ZnCdSeTe (P3m1, #156) by HSE06 => E_form -0.66 eV/atom
Zn2Cu2ZrSr (P-3m1, #164) by PBEsol => K0 67 GPa
Sc4Ba3O9 (R-3, #148) by PBEsol => E_form -3.33 eV/atom
SrCaAgP (F-43m) by PBEsol (remark: without LO-TO splitting) => highest Γ-point phonon frequency 163 cm⁻¹
NbTl3O4 (Imm2, #44) by RS-DDH => calculated Eg (direct) 4.264 eV
ZrAu4S4 (I-42m, #121) by r²SCAN => E_form -0.37 eV/atom
Al4NiCo5Mo2 (I4/mmm, #139) by LDA => electronic DOS in a window of about ±0.4 eV centered on the Fermi energy 0.660 states/eV per atom
Mo3WTe8 (Imm2, #44) by r2SCAN+rVV10 (remark: without LO-TO splitting) => highest Γ-point phonon frequency 292 cm⁻¹
CdZn2HgSSe3 (Cm, #8), +1.5% biaxial strain in (001), no Poisson relaxation by r²SCAN (remark: without LO-TO splitting) => highest Γ-point phonon frequency 258 cm⁻¹
lithium tetrabromozincate (P-42m, #111) by PBEsol+U+D3(BJ)-ATM => static k value 5.1
Hf3ZrSe8 (P-3m1), at 2 GPa by HSE06 => calculated band gap 0.76 eV
SnSr2S4 (P21/m, #11) by PBEsol => calculated Eg (direct) 1.966 eV
Al2STe2 (Imm2, #44) by HSE06 => calculated band gap 3.23 eV
GaCuHf2 (Amm2, #38) by r²SCAN => E_form -0.35 eV/atom
AlBAsSb (R3m, #160), at 8 GPa by r²SCAN => crystal density 5.530 g/cm3, mean nearest-neighbour distance 2.186 Å, minimum distance from Sb to its nearest neighbors 2.298 Å, longest Sb bond length in the first coordination shell 3.057 Å, (V − V0)/V0 -17.23 %
Cd3Mg2Te5 (R3m, #160), -2% biaxial strain parallel to (10-10) by LDA => calculated Eg (direct) 0.952 eV; vs experiment: Cd0.6Mg0.4Te (alloy, F-43m): band gap 2.35 eV (film, 5 K)